PET-OMat-S (machine-learned potential) gives N2 Nb1 Ta1 (#187) (+1.5% uniaxial strain along [11-20]) a volume of 11 Å³ per atom.
DFT (LDA) gives Al2 Ni1 Ru1 (#123) (+2.4% uniaxial strain along [001]) a volume of 12 Å³ per atom.
MACE-MPA-0 (machine-learned potential) gives Bi1 Mn2 O7 V1 (#8) a volume of 13 Å³ per atom.
GFN1-xTB (tight binding) gives Ga1 In1 N2 (#26) (-0.5% uniaxial strain along [001]) a volume of 15 Å³ per atom.
PET-MAD-S 1.6 (machine-learned potential) gives Nb2AlC MAX phase (P63/mmc) (at 12 GPa) a volume of 14 Å³ per atom.
DFT-PBEsol gives GaAl4P5 (Imm2) (at 0.5 GPa) a volume of 20 Å³ per atom.
DFT-PBEsol gives Pd2Ni2SiGe3 (Pm) (+3% biaxial strain in the (001) plane) a volume of 15 Å³ per atom.
PET-OMAD-S (machine-learned potential) predicts that Al3 In1 Sb4 (#38) (+1% uniaxial strain along [001]) has a volume of 30 Å³ per atom.
GFN1-xTB (tight binding) gives As1 In5 P4 (#44) a volume of 27 Å³ per atom.
DFT-PBE predicts that O6 Sn1 Sr2 Zr1 (#225) has a volume of 14 Å³ per atom.
PET-OMAD-S (machine-learned potential) gives Ga1 N8 Sc1 Y6 (#10) (-2.4% biaxial strain in the (001) plane) a volume of 13 Å³ per atom.
PET-OMat-S (machine-learned potential) gives O4 Ti1 V1 (#7) (+3% biaxial strain in the (010) plane) a volume of 11 Å³ per atom.
SevenNet-l3i5+D3(BJ) (machine-learned potential) predicts that Ga2 In1 O6 Y1 (#164) has a volume of 12 Å³ per atom.
DFT (r2SCAN) predicts that Cd4 S3 Se2 Zn1 (#160) (+1.6% biaxial strain in the (0001) plane) has a volume of 26 Å³ per atom.
DFT-PBEsol gives orthorhombic InS (#58) a volume of 23 Å³ per atom. Experimentally, it has a volume of 23.29 Å³/atom (diffraction).
PET-MAD-S 1.6 (machine-learned potential) predicts that Si2 Ta1 Zr1 (#47) has a volume of 17 Å³ per atom.
PBE+D3(BJ) predicts that Mo1 S4 W1 (#187) (-1% biaxial strain in the (0001) plane) has a volume of 17 Å³ per atom.
DFT-PBEsol gives Al2 Ca1 Hf1 O6 (#155) a volume of 10 Å³ per atom.
PET-MAD-S 1.6 (machine-learned potential) predicts that Ag2 Cu1 Sn1 (#11) has a volume of 17 Å³ per atom.
LAK predicts that anti-CdI2-type Ti$_{2}$O has a volume of 13 Å³ per atom.
SevenNet-0 (machine-learned potential) gives Ga2 Pt1 Zr6 (#189) a volume of 21 Å³ per atom.
PBE+D3 gives Hg1 Mg2 S3 (#186) a volume of 24 Å³ per atom.
PET-OMat-S (machine-learned potential) predicts that Fe3 Na3 O8 Pd1 (#166) (remark: not the ground state) has a volume of 12 Å³ per atom.
DFT-PBEsol gives Ga4As3N (P-43m) a volume of 19 Å³ per atom.
PET-MAD-S 1.6 (machine-learned potential) predicts that C2 Ti1 V1 (#123) has a volume of 10 Å³ per atom.
MACE-MPA-0 (machine-learned potential) predicts that Hf1 O6 Sr2 Zr1 (#25) has a volume of 15 Å³ per atom.
DFT-PBE gives Heusler MgNi$_{2}$Sn a volume of 15 Å³ per atom. Experimentally, it has a volume of 14.17 Å³/atom (diffraction).
DFT-PBEsol predicts that ScTaCO (P-6m2) has a volume of 11 Å³ per atom.
DFT-PBEsol predicts that Cl2 I1 P1 Y2 (#47) has a volume of 28 Å³ per atom.
DFT-PBE gives Na3CuI4 (P-43m) a volume of 41 Å³ per atom.
rev-vdW-DF2 gives HfSSe (P3m1) (+1.5% biaxial strain in the (0001) plane) a volume of 24 Å³ per atom.
PET-MAD-S 1.6 (machine-learned potential) predicts that Mo1 Nb1 W2 (#6) (-0.75% uniaxial strain along [100]) has a volume of 16 Å³ per atom.